Computed values

## B8 baria, ε_biax = +1% in the (0001) plane
LDA results
theoretical smallest direct gap: 2.425 eV
observed: unstrained BaO (NaCl type, Fm-3m): smallest direct gap = 3.98 eV (single crystal, 2 K, direct gap at X point)

## monoclinic cadmium metastannate (space group C2/m), ε_biax = -0.8% in the (100) plane
PBEsol results
theoretical smallest direct gap: 0.709 eV
observed: unstrained CdSnO3 (Pnma): band gap = 3.0 eV (powder)

## rhombohedral K2CdSe2O6 (space group R-3m), +1% biaxial strain parallel to (0001), zero out-of-plane strain
HSE06@PBE results
theoretical smallest direct gap: 5.194 eV

## cubic PbTiO3 (space group Pm-3m), at 4 GPa
PBEsol results
theoretical smallest direct gap: 1.542 eV